HSE12s predicts that rhombohedral Sn2CdAs2 in R-3m, no. 166 has a mean density of states in a window of roughly ±0.2 eV centred on EF of 0.249 states/eV per atom.
GGA-PBEsol predicts that cubic Sn2Rh in Fm-3m, no. 225 (biaxial ε∥ = -2%, (001) plane) has a volume of 20.7 Å3/atom. In experiments on unstrained Sn2Rh (I4/mcm), the volume is 19.25 Å³/atom (diffraction).
GGA-PBEsol gives orthorhombic Sn3Ru6TaZr2 in Cmmm, no. 65 (remark: without LO-TO splitting) a highest-frequency Γ mode without LO–TO splitting of 241 cm⁻¹.
r²SCAN gives tetragonal ULi2O4 in I4/mmm, no. 139 a ρ_calc of 5.375 g cm⁻³, an average nearest-neighbour interatomic distance of 1.930 Å, an a of 4.345 Å, a unit-cell parameter c of 10.34 Å and a ⟨dNN⟩ (Li site, 9-fold coordination) of 2.724 Å.
Tersoff (force field) gives trigonal GeSi2 in P3m1, no. 156 (under uniaxial strain of +2.4% in the [0001] direction, other dimensions fixed) a strain-induced change in total energy of 6.605 meV/atom and a uniaxial stress (tension positive) of 4.163 GPa.
PBEsol0+SOC predicts that monoclinic Lu3YO8 in Cm, no. 8 has a theoretical electronic band gap of 6.52 eV.
GGA-PBEsol gives orthorhombic ordered ZnS0.5Se0.5 in Pmc2_1, no. 26 (remark: without LO-TO splitting) a highest-frequency Γ mode without LO–TO splitting of 312 cm⁻¹.
HSE03 gives orthorhombic AlHf2Si2 in Immm, no. 71 (biaxial ε∥ = +1.6%, (010) plane) a theoretical electronic band gap of 0.00 eV.